Simulation summary

orthorhombic ZnAu5Pd2(2 0 1) surface (Pbam) by r2SCAN meta-GGA (remark: on (201), S next to Pd and Zn, H to Au and Pd) → adsorption energy ΔE_ads of H2S dissociated into neighboring fragments, calculated with r2SCAN -0.79 eV
BiGaO3 (Pcca) by HSE06 hybrid DFT → theoretical minimum vertical gap between the valence and conduction bands 3.17 eV, theoretical electronic band gap Eg with SOC included 2.91 eV
rhombohedral CeRbTe2 (R-3m) by r2SCAN meta-GGA → G-modulus 16 GPa, Young modulus 39 GPa
tetragonal Cu16PbB15Se32 (I-4) by r2SCAN meta-GGA → cell volume per atom 17.5 Å3/atom
tetragonal ordered Mg0.0625Zn0.9375GeP2 (I-4) by HSE06 hybrid DFT → theoretical bandgap energy 1.91 eV
tetragonal SnTi2O6 (P4_2/mnm) by r2SCAN meta-GGA → area-averaged γ of the equilibrium crystal shape (ECS) 0.95 J m⁻², percentage of total facet area from the dominant form in the equilibrium morphology 66 %, equilibrium morphology flatness 1, Wulff shape elongation 1.74, sphericity of the equilibrium crystal shape 0.85, energy of formation of a 5 nm nanocrystal -2.710 eV per atom
orthorhombic Ti4ZnCa23O32 (Cmmm) by r²SCANh → ρ 3.41 g/cm^3, energy relative to competing phases 28 meV atom⁻¹
hexagonal Ru2InBa3O9 (P6_3/mmc) by r2SCAN meta-GGA → cell volume per atom 14.1 Å3/atom; vs measured: volume 14.11 Å³/atom (diffraction)
trigonal BiSiTe3 (P-31m) by HSE06 hybrid DFT → theoretical bandgap energy 1.25 eV; vs measured: BiSiTe3 (R-3): band gap 0.25 eV (infrared absorption edge)
orthorhombic Co2AsO5H(1 0 1) surface (Pnnm) by r²SCAN+U → ΔE_H* (anion site) 0.67 eV
ScW7S16 (P-6m2) by HSE06+D3 (remark: the magnetic order is undecided) → total magnetic moment per atom 0.00 μB/atom
monoclinic AlZn2O2N (Cc) by r2SCAN meta-GGA → total magnetic moment per atom 0.00 μB/atom
tetragonal Al8Fe4La (I4/mmm) by r2SCAN meta-GGA → total magnetic moment per atom 0.00 μB/atom
double perovskite Sr2AlTaO6 (Fm-3m), neutral Al vacancy by r2SCAN meta-GGA → vacancy-induced Δμ_tot 1 μ_B
trigonal ordered Cd0.2Zn0.8S (P3m1) by HSE06 hybrid DFT → theoretical bandgap energy 2.58 eV; vs measured: Cd0.2Zn0.8S (alloy, F-43m): band gap 3.25 eV (film, 190 nm, optical absorption)
sulvanite-type VCu3Te4 by HSE06 hybrid DFT → theoretical bandgap energy 1.15 eV
monoclinic La2CaTe4(0 0 1) surface (P2/m) by r²SCAN+rVV10 → surface energy σ 0.48 J m⁻²
tetragonal Tl3PdBa (I4mm) by r2SCAN meta-GGA → G-modulus 12 GPa, Young modulus 34 GPa
perovskite GaGdO3 by r2SCAN meta-GGA → maximum on-site magnetic moment 6.86 μ_B, saturation magnetization 0.00 T, ferromagnetic stabilization energy relative to the lowest competing magnetic order -2 meV per magnetic atom
tetragonal Zr2GeAsTe2 (P-4m2) by r²SCAN+rVV10 → ρ 6.84 g/cm^3, energy relative to competing phases 16 meV atom⁻¹, cohesive energy per atom 4.99 eV per atom, density of states at the Fermi level 0.25 per eV per atom
Fe3Ge (Pm-3m) by r2SCAN meta-GGA → ρ 8.13 g/cm^3, energy relative to competing phases -18 meV atom⁻¹, cohesive energy per atom 4.54 eV per atom, density of states at the Fermi level 0.35 per eV per atom
monoclinic GaSb15Br48(2 2 -1) surface (Cm) by r²SCAN+rVV10 → surface energy σ 0.16 J m⁻²
tetragonal Mn3Dy2Si5 (P4/mnc) by r2SCAN meta-GGA → ρ 6.78 g/cm^3, energy relative to competing phases -10 meV atom⁻¹, density of states at the Fermi level 0.40 per eV per atom
tetragonal CdPdZr4(1 1 0) surface (P4/mmm) by r2SCAN meta-GGA → surface energy σ 1.75 J m⁻²
cubic ordered Ba0.75Sr0.25O (Pm-3m) by r2SCAN meta-GGA → total magnetic moment per atom 0.00 μB/atom
rhombohedral RhNi2Ba2(0001) surface (R-3m) by RPA, on RPBE's structures → hydrogen adsorption energy in the random phase approximation -0.58 eV
cubic TiSc3O6 (Ia-3) by r²SCAN+rVV10 → G-modulus 81 GPa, Young modulus 213 GPa
monoclinic Ti3La2O9(3 1 -1) surface (C2/m) by r²SCAN+rVV10 (remark: from the mean of two faces 1.8 eV apart; a learned potential puts a cut that couldn't be used 0.09 J/m² lower; the crystal distorts in a learned potential) → χ (semilocal DFT) 3.25 eV, ionization potential (semilocal DFT) 5.74 eV
tetragonal SnPd5Sc (P4/mmm) by r2SCAN meta-GGA → cell volume per atom 17.1 Å3/atom
cubic Co7Fe (Fm-3m), Be at an interstitial site by r2SCAN meta-GGA → Be binding energy (one added atom) -2.46 eV, relaxation volume Ω_rel of an interstitial beryllium atom 8.1 Å³, change in total cell magnetisation on addition of one beryllium atom -0.97 μ_B
orthorhombic TaK3Te2Se2 (Fmm2) by r²SCAN+rVV10 → G-modulus 6 GPa, Young modulus 17 GPa
rhombohedral InY2Se (R-3m) by r²SCAN+rVV10 → total magnetic moment per atom 0.00 μB/atom